Simulation summary

| compound | symmetry | system | functional | remark | result | lab value |
|---|---|---|---|---|---|---|
| bcc cobalt metal | - | - | revPBE | - | density of states N(E) averaged over approximately EF ± 0.2 eV 1.489 states/eV per atom; average vF 3.276 10⁵ m/s; electron spin polarization in an energy window around EF -79.91 %; maximum spin magnetic moment on a single atom 1.846 μ_B | Co (Im-3m): ordered moment = 1.7 μB (film, for Co) |
| ZrTaNb2N4 | P3m1 | +2.4% biaxial strain in the (0001) plane | DFT (LDA) | - | cell volume per atom 10.9 Å3/atom | - |
| inverse spinel magnesium orthostannate | Imma | - | LAK | - | calculated smallest valence-to-conduction band gap at the same k-point 3.353 eV | - |
| rock-salt scandium monobismuthide | Fm-3m | +1% uniaxial strain along [111] | RPBE | without LO-TO splitting | top zone-centre optical mode 174 cm-1 | - |
| ZrSiTe | P4/nmm | - | DFT-PBE | without LO-TO splitting | top zone-centre optical mode 325 cm-1 | - |
| hexagonal Na2Pd3Ni3Ge4 (sodium palladium nickel germanide) | P6/mmm | -0.5% uniaxial strain along [0001] | PET-OMat-S (machine-learned potential) | - | cell volume per atom 16.6 Å3/atom | - |
| trigonal Ge3C | P3m1 | - | DFT (r2SCAN) | - | density of states N(E) averaged over approximately EF ± 0.2 eV 0.134 states/eV per atom | - |
| hexagonal Y2SeTe2 | P-6m2 | on the lattice of Y2STe2 | DFT-PBE | without LO-TO splitting | top zone-centre optical mode 285 cm-1 | - |
| tetragonal Fe-Cu-Ni compound Fe6CuNi | P4/mmm | - | DFT-PBE | - | ρ 8.107 g/cm3; average nearest-neighbor distance 2.474 Å; cell parameter a 3.979 Å; unit-cell parameter c 5.917 Å; average of the 14 shortest interatomic distances from the Cu site 2.649 Å | - |
| Ba3MgSn4O12 | Pmm2 | - | DFT-PBE | doubtful | mh* (harmonic average over directions) 2.244 m_0 | - |
| Cr3Si-type Ta3Si | - | +1.5% uniaxial strain along [110] | PET-OMat-S (machine-learned potential) | - | cell volume per atom 17.0 Å3/atom | - |
| hexagonal ReC2 (rhenium carbide) | P63/mmc | - | rSCAN | - | cell volume per atom 9.6 Å3/atom | - |
| orthorhombic Hf3Fe2Si3 (hafnium iron silicide) | Cmcm | - | DFT-PBE | - | cell volume per atom 15.3 Å3/atom | - |
| α-dibismuth triselenide | - | at 3 GPa | hybrid DFT (HSE06) | - | calculated smallest valence-to-conduction band gap at the same k-point 0.384 eV | Bi2Se3 (tetradymite, R-3m) at ambient pressure: band gap = 0.27 eV (298 K) |
| rhombohedral Ni-Ag-Cu-Al compound NiAgCu4Al2 | R3m | -1.6% uniaxial strain along [11-20] | DFT-PBEsol | - | cell parameter a 4.169 Å; unit-cell parameter c 20.36 Å; ρ 7.857 g/cm3; average nearest-neighbor distance 2.481 Å; shortest center-to-vertex distance in the Ni coordination polyhedron 2.462 Å; longest Ni–X distance (X = first-shell neighbor) 3.041 Å | - |
| YScInN3 | I4mm | - | DFT-PBE | - | cell parameter a 3.343 Å; unit-cell parameter c 14.17 Å; ρ 6.096 g/cm3; average nearest-neighbor distance 2.274 Å | - |
| monoclinic TaSiC2 | Pm | +2% biaxial strain in the (001) plane | DFT (LDA) | doubtful | E_strain 10.91 meV/atom | - |
| orthorhombic Ga2In2Se3Te | Fmm2 | - | PET-OMat-S (machine-learned potential) | without LO-TO splitting | top zone-centre optical mode 251 cm-1 | - |
| rock-salt InN | Fm-3m | - | DFT-PBE | - | B0 156 GPa | bulk modulus = 170 GPa |
| perovskite-type rubidium niobate | Amm2 | -4.5% biaxial strain in the (001) plane, other dimensions held | PW91 | - | calculated Eg 2.10 eV | - |
| monoclinic MgZn7O8 (magnesium zinc oxide) | Pm | - | DFT (r2SCAN) | - | calculated smallest valence-to-conduction band gap at the same k-point 1.429 eV | - |
| GeBi2SeTe3 | - | 2D form | DFT (r2SCAN) | doubtful | E_vac − E_CBM 5.04 eV | - |
| hexagonal Hf2CrN3 (hafnium chromium nitride) | P-6m2 | at 4 GPa | DFT (LDA) | - | cell parameter a 2.902 Å; unit-cell parameter c 8.270 Å; ρ 12.42 g/cm3; average nearest-neighbor distance 2.137 Å; average of the 6 shortest interatomic distances from the Hf site 2.228 Å | - |
| monoclinic Sc6AlInN8 (scandium aluminum indium nitride) | P2/m | -1% uniaxial strain along [010] | DFT-PBE | - | cell parameter a 5.541 Å; unit-cell edge length b 3.158 Å; unit-cell parameter c 10.49 Å; ρ 4.812 g/cm3; average nearest-neighbor distance 2.214 Å; shortest center-to-vertex distance in the In coordination polyhedron 2.280 Å | - |